crystal & symmetry & system & expt. & functional & remark & calculated band-gap energy [eV] \\
\hline
Ga$_2$TeSe & P$\bar{6}$m2, hexagonal & - & GaTe0.5Se0.5 (alloy, monoclinic, C2/m): band gap = 1.8 eV (nanostructure, photoluminescence) & DFT (LDA) & doubtful: the gap is so narrow that the bands may be crossed or inverted & 0.06 \\
MnZnO2 & Pmc21 & -1% biaxial strain in the (001) plane & - & DFT (PBE) & - & 0.00 \\
Ba$_3$ZrHf$_2$O$_9$ & P4/mmm, tetragonal & - & - & DFT (LDA) & - & 3.22 \\
SbVBr8 & P2 & -4.5% biaxial strain in the (010) plane, other dimensions held & - & DFT (LDA) & doubtful: the gap is so narrow that the bands may be crossed or inverted & 0.12 \\
Ge2SSe & R-3m & at 2 GPa & Ge2SSe (alloy, Pnma) at ambient pressure: band gap = 1.38 eV (polarised absorption and photoreflectance) & hybrid DFT (HSE06) & doubtful: the step to a band edge, which was taken from another method's bands, may not hold here & 0.00 \\
NaRuO$_2$ & R$\bar{3}$m, rhombohedral & under uniaxial strain of -3% in the [0001] direction & - & RPBE & - & 0.00 \\
SnMgSTe & R3m & -1.5% biaxial strain in the (0001) plane & - & HSE06@PBE & - & 0.37 \\
PtPd & P4/mmm, tetragonal & using the PtAu cell parameters & - & DFT (r2SCAN) & - & 0.00 \\
GaSbTe$_3$ & Cm, monoclinic & under 1 GPa pressure & - & PBE+D3(BJ) & - & 0.00 \\
ZrO2 & Pca21 & +1% biaxial strain in the (001) plane & unstrained ZrO2 (phase not stated): band gap = 5.8 eV & DFT (PBE) & - & 3.78 \\
GaNbO4 & Cmmm & +1.5% biaxial strain in the (001) plane & - & HSE06@PBE & - & 3.44 \\
PtSb & P6$_3$/mmc, hexagonal & hexagonal wurtzite as starting point & PtSb (B8_1, P63/mmc): band gap = 0 eV (a metal, no gap) & DFT (PBEsol) & - & 0.00 \\
HfTaN2 & Amm2 & - & - & PW91 & - & 0.00 \\
BaPSe$_3$ & P2$_1$/c, monoclinic & using the BaPS$_3$ cell parameters & - & HSE06@PBE & - & 2.87 \\
Sn$_2$GeSe$_6$ & - & 2D sheet, +6% in-plane biaxial strain & - & DFT (PBEsol) & - & 0.67 \\
WMoSe$_4$ & Pmma, orthorhombic & -1% (100) biaxial strain & Mo0.5W0.5Se2 (monolayer, P63/mmc): optical gap = 1.57 eV (monolayer, 300 K, photoluminescence) & HSE06@PBE & - & 1.21 \\
SrH2 & Pnma & on the lattice of BaH2 & - & DFT (r2SCAN) & - & 3.56 \\
cubic perovskite YAlO$_3$ & Pm$\bar{3}$m, cubic & - & - & PBE0@PBE & - & 5.41 \\
ZnSnSe$_2$ & P$\bar{6}$m2, hexagonal & - & - & HSE06@PBE & - & 0.91 \\
B$_4$C$_2$Sn & R3m, rhombohedral & - & - & vdW-DF-cx & - & 0.00 \\
Ta3Ti2WN6 & P3 & +1.2% biaxial strain in the (0001) plane & - & DFT (LDA) & - & 0.00 \\
SbBa$_3$N & P6$_3$/mmc, hexagonal & using the LiBa$_3$N cell parameters & - & LDA (VWN) & - & 0.41 \\
Mg$_3$Zn$_5$O$_8$ & Pm, monoclinic & under uniaxial strain of +1% in the [001] direction & - & DFT (PBEsol) & - & 1.48 \\
ZrMoSi & P-62m & on the lattice of ZrRuSi & - & DFT (PBEsol) & - & 0.00 \\